DFT results

Within LDA, Li3Al2GaS6 (C2) is found to have a hole conductivity effective mass (directional harmonic mean) of 0.516 m0.
VW2Si3Ge3 (Cm) was studied in PBEsol, where its mass density equals 9.577 g/cm3, its mean nearest-neighbour (NN) spacing equals 2.588 angstrom, its a-axis lattice constant equals 12.13 angstrom, its unit cell dimension b equals 4.567 angstrom, its unit-cell parameter c equals 4.601 angstrom and its angle between the a and c axes of the conventional cell equals 101.4 deg.
Within PBEsol, the epsilon-lutetium(III) sulfide (0001) surface (film thickness 9.0 Å) is found to have a mean nearest-neighbour (NN) spacing of 2.605 angstrom, a distance between the top and bottom atomic planes of the slab of 6.052 angstrom and a min. internuclear distance of 2.543 angstrom.
Within r2SCAN, the hafnia (001) surface (#61) (film thickness 10.1 Å) is found to have a surface formation energy of 1.85 J/m^2.
Within PET-MAD-S 1.6 (machine-learned potential), the Mo2Ga5 (100) surface (#127) (film thickness 9.1 Å) is found to have a surface formation energy of 1.61 J/m^2.
A neutral O vacancy (site 2 of 4) in ZrO2 (C2/m) (36-atom cell) was studied in PBEsol, where its average outward displacement of the defect's nearest neighbors equals 0.004 angstrom and its max. displacement of host atoms equals 0.135 angstrom.
Within r2SCAN, ordered KO3Br0.5Cl0.5 (#160) is found to have an a-axis lattice constant of 5.863 angstrom and a unit-cell parameter c of 16.77 angstrom.
Within PBEsol, the N_S defect in PdSeS (#19) (with 25% nitrogen) (remark: doubtful) is found to have a unit-cell parameter c of 7.097 angstrom.
ordered Ta0.5Nb1.5CN (#25) was studied in TPSS (remark: doubtful: it includes the strain energy of another functional's geometry), where its formation energy from the elements equals -0.78 eV per atom.
In the lab, AlN (phase not stated) shows an electron affinity of 1.9 eV (clean surface, approximate). Within PBEsol, the aluminum nitride (110) surface (#225) (film thickness 21.5 Å) is found to have an electron affinity (EA) of 3.35 eV.
Within r2SCAN, AlVC2 (#156) (ε_biaxial = +2%, strain plane (0001) in the ordered-cell basis) is found to have a density of states within about 0.4 eV of the Fermi energy of 0.295 states/eV per atom.
ordered Mg0.5Zn0.5Al2O4 (#216) was studied in HSE06@PBE, where its theoretical VBM–CBM gap equals 6.14 eV.
the InGaAlP3 (010) surface (#44) (film thickness 9.9 Å) was studied in HSE06@PBE, where its theoretical smallest valence-to-conduction band gap at the same k-point equals 2.131 eV.
A neutral Si vacancy (site 3 of 3) in Hf2Si3C5 (P3m1) (30-atom cell) was studied in r2SCAN, where its M_tot per cell equals 2 μ_B and its highest spin moment of any atom equals 0.394 μ_B.
When SnS2 (2H polytype, hexagonal layered, P-3m1) is measured, the ionisation energy is 6.44 eV (single crystal, (001) face, 300 K, XPS valence band and secondary electron cut-off). Within PBE, the tin(IV) sulfide (001) surface (#227) (film thickness 10.5 Å) is found to have a valence band maximum below the vacuum level of 6.00 eV.
Within optB86b-vdW, Mn3Sn (#194) (remark: doubtful: it includes the strain energy of another functional's geometry) is found to have a formation energy from the elements of 0.11 eV per atom.
The neutral Vac_Al defect (next to 8 Al, 3 Mo and 1 Ti) in TiMoAl6 (#12) (24 atoms per supercell, pure elements as reference) was studied in MACE-MPA-0 (machine-learned potential), where its formation energy E_f equals 1.62 eV.
In the lab, SnO (P4/nmm) shows an ionisation energy of 4.65 eV (film, p-type, measured in air, photoelectron spectroscopy in air). Within PBE+D3(BJ), an atomically thin sheet of stannous oxide (#31) (3L) is found to have a valence band maximum below the vacuum level of 4.96 eV.
An atomically thin sheet of LiAuI4 (#14) (1L) was studied in r2SCAN+D3(BJ), where its electron affinity (EA) equals 5.37 eV.
TiSnS3Se (#156) was studied in r2SCAN+D3(BJ), where its a-axis lattice constant equals 3.582 angstrom and its unit-cell parameter c equals 23.83 angstrom.
Within PBE, the neutral Vac_O defect (site 11 of 12) in ScAlGa6O12 (#1) (40 atoms per supercell, pure elements as reference) is found to have a formation energy E_f of 4.28 eV.
The (11-20) surface of HfTiSi2 (R-3m) (3.8 Å film) was studied in PBE, where its density of states within about 0.2 eV of the Fermi energy equals 1.183 states/eV per atom.
Within PBEsol, the (001) surface of WRuO4 (P-421m) (5.7 Å film) is found to have an electron affinity (EA) of 4.89 eV.
the ordered Si0.5Ge0.5 (11-20) surface (#166) (slab thickness 7.9 Å, H-passivated) was studied in HSE06, where its electron affinity (EA) equals 3.24 eV.